K3BS3 (P2_1/c, No. 14) | HSE06 | calculated smallest direct gap 3.80 eV
defect chalcopyrite HgAl2Se4 | HSE06 | calculated smallest direct gap 2.40 eV
alpha-ScO(OH) (Pnma) | HSE06 | calculated smallest direct gap 6.59 eV
Tl2Ag2SiS4 (Ibam, No. 72) | HSE06 | calculated smallest direct gap 2.45 eV
LiAuF6 (R-3) | HSE06 | calculated smallest direct gap 4.31 eV
chalcostibite-type CuSbSe2 | HSE06 | calculated smallest direct gap 0.99 eV
ordered Tl3SeI0.5Br0.5 (Pmn2_1, No. 31) | HSE06+D3 | calculated smallest direct gap 1.61 eV | mass density 8.25 g/cm3 | decomposition energy ΔE_d (compound minus competing phases) 29 meV/atom
BeTe (P6_3mc, No. 186) | HSE06 | calculated smallest direct gap 3.72 eV; vs measured: BeTe (zinc blende, F-43m): smallest direct gap 4.1 eV (300 K, optical reflection)
BaSi7N10 (Pc, No. 7) | r2SCAN | calculated smallest direct gap 4.69 eV
Hg2CrO5 (P2_1/m, No. 11) | r2SCAN+U | calculated smallest direct gap 0.58 eV
K2TiS3 (C2/c, No. 15) | HSE06 | calculated smallest direct gap 2.12 eV
Na2PbF6 (R-3) | HSE06 | calculated smallest direct gap 5.36 eV
PbAl2Te4 (I-42m, No. 121) | HSE06+D3 | calculated smallest direct gap 1.93 eV | mass density 5.23 g/cm3 | decomposition energy ΔE_d (compound minus competing phases) 151 meV/atom
Ba5W2O11 (Immm, No. 71) | HSE06 | calculated smallest direct gap 4.04 eV
TiNF (P4/nmm, No. 129) | HSE06 | calculated smallest direct gap 2.24 eV
chalcopyrite AgAlS2 | HSE06 | calculated smallest direct gap 3.17 eV; vs measured: band gap 3.13 eV (chalcopyrite)
UO3 (Pm-3m, No. 221) | HSE06 | calculated smallest direct gap 3.60 eV; vs measured: UO3 (P21): band gap 2.17 eV (experimental value quoted from Idriss)
CsTlF2 (P21/c) | HSE06 | calculated smallest direct gap 4.89 eV
GeOF2 (Cmcm, No. 63) | HSE06 | calculated smallest direct gap 5.67 eV
Sb2O5 (C2/c, No. 15) | r2SCAN | calculated smallest direct gap 1.40 eV
chalcopyrite CuAlS2 (I-42d) | HSE06 | calculated smallest direct gap 3.16 eV; vs measured: band gap 3.5 eV (chalcopyrite, 298 K)
Sr2YO2(AsO4) (Cmc2_1, No. 36) | PBE | calculated smallest direct gap 2.63 eV
HgCd2F6 (Immm, No. 71) | HSE06 | calculated smallest direct gap 4.05 eV
LiInMo2O8 (C2/c, No. 15) | PBEsol | calculated smallest direct gap 2.46 eV